First-principles data

Within WC, SSc4Se4Te in C2/m is found to have a CBM effective mass of 0.46 m₀.

ClF5FrPt in Cm was studied in DFT (PBEsol), where its mean density of states in a window of roughly ±0.4 eV centred on E_F equals 0.923 states/eV per atom, its G_VRH equals 3.10 GPa, its modulus of elasticity (Hill average) equals 8.38 GPa, its highest phonon frequency at q = 0 for the cell used in the calculation equals 601.3 cm^-1, its isotropic Poisson ratio (VRH) equals 0.352 and its polycrystalline longitudinal elastic wave velocity v_l equals 1.588 km s⁻¹.

Within rVV10, CoI6Pb2 in C2/m (remark: without LO-TO splitting) is found to have a highest phonon wavenumber at q = 0 (without LO–TO splitting) of 147 cm^-1.

AgCd2GaSe4 in I-42m (at the lattice parameters of AgCd2InSe4) was studied in DFT (PBEsol), where its calculated band-gap energy equals 0.21 eV. In experiments on unstrained AgCd2GaSe4 (phase not stated), the band gap is 1.74 eV (77 K, approximate value).

CaCuNiSi2 in I-4m2 was studied in PET-OMat-S (machine-learned potential), where its bulk modulus B_0 equals 99 GPa.

AgTiZn in P-6m2 was studied in DFT (r2SCAN), where its volume per atom equals 15.9 Å3/atom.

Within PET-OMat-S (machine-learned potential), ordered YP0.25Sb0.75 in Cmmm is found to have a lowest zone-centre optic mode frequency (negative when imaginary) of 69.33 cm^-1.

Within DFT (PBEsol), Fe4Si3SnY2 in Amm2 (remark: doubtful: it relaxed to a cell whose proportions differ from the given one's by over 8%) is found to have a lowest zone-centre optic mode frequency (negative when imaginary) of 95.46 cm^-1.

Within DFT (r2SCAN), MgZr2Sn in P4/mmm is found to have a bulk modulus B_0 of 91 GPa.

Within hybrid DFT (HSE06), CdCu2S2SiTe2 in Fmm2 (pressure: 2 GPa) is found to have a calculated E_g^dir of 1.330 eV.

Cu2S4SnZn in I-4 (+3% [001] uniaxial strain) was studied in WC, where its lowest zone-centre optic mode frequency (negative when imaginary) equals 73.73 cm^-1.

Within DFT (PBEsol), Ruddlesden–Popper Sr3Ti2O7 in I4/mmm (-0.8% biaxial strain in the (001) plane) is found to have a lowest zone-centre optic mode frequency (negative when imaginary) of 89.19 cm^-1, an ε_∞ (isotropic average) of 5.450, a zero-frequency electronic refractive index (directional average) of 2.335 and a birefringence (n_e − n_o) of -0.069. Measurements on unstrained Sr3Ti2O7 (I4/mmm) find an electronic permittivity of 4.7 (powder, infrared reflectivity fit).

AlGa4In2N7 in Imm2 was studied in DFT (PBEsol) (remark: doubtful), where its ε_∞ (isotropic average) equals 6.805 and its zero-frequency electronic refractive index (directional average) equals 2.609.

Within r²SCAN+SOC, Ni2PtMn in P4/mmm is found to have a mean density of states in a window of roughly ±0.2 eV centred on E_F of 0.552 states/eV per atom, a maximum local spin moment of 3.762 μ_B and a magnitude of the largest atomic orbital magnetic moment of 0.040 μ_B.

HfSn2Te6 in C2/m (at the lattice parameters of Sn2TiTe6) was studied in optB86b-vdW, where its mean density of states in a window of roughly ±0.2 eV centred on E_F equals 0.708 states/eV per atom.

ordered HfSe1.5Te0.5 in P3m1 was studied in SOGGA (remark: doubtful: it includes the strain energy of another functional's geometry), where its E_f equals -1.16 eV per atom.